compound & symmetry & case & functional & remark & result & observed \\
\hline
ordered Sn0.5Ge0.25Si0.25 & P-4m2, No. 115 & +1% axial strain in the [001] direction & RPBE & - & energy relative to the unstrained cell 0.524 meV/atom; uniaxial stress, positive in tension 0.601 GPa & - \\
Cr3Si-type Mo3Al & - & P = 12 GPa & DFT (PBEsol) & - & electron-phonon coupling constant λ 0.258; electrons' mean free path at 300 K 9.942 nm & - \\
MgMoN2 & P63/mmc & - & GW (G0W0@PBE) & - & calculated smallest direct gap 2.184 eV & - \\
NaCl-type ScP & - & P = 8 GPa & DFT (PBEsol) & - & lattice constant a 5.133 Å; density 3.730 g/cm³; mean distance to the nearest neighbour 2.566 Å; shortest distance from P to its first shell of neighbours 2.566 Å; longest distance from P to its first shell of neighbours 2.566 Å; change in volume -6.540 % & ScP (NaCl type, Fm-3m) at ambient pressure: a = 5.312 Å, density = 3.365 g/cm³ (powder, x-ray density) \\
Ta & Im-3m & +1% biaxial strain in the (001) plane & DFT (PBEsol) & - & phonon-limited resistivity at 300 K 13.0 μΩ cm & unstrained Ta (Im-3m): resistivity = 12.6 μΩ cm (273 K) \\
KNbO2 & P63/mmc & - & DFT (LDA) & - & elastic constant C13 66.80 GPa; elastic constant C33 325.5 GPa; elastic constant C44 84.65 GPa; Poisson's ratio (Hill average) 0.240; longitudinal speed of sound in a polycrystal 7.380 km/s; transverse speed of sound in a polycrystal 4.318 km/s & - \\
LiAg3 & Pm-3m, No. 221 & - & DFT (PBEsol) & doubtful: the cell and its end members may not have kept one structure & energy of mixing from Li and Ag in the Fm-3m structure -130.3 meV/atom & - \\
HfPtSi & F-43m, No. 216 & - & HSE06@PBE & - & calculated band gap 1.58 eV & - \\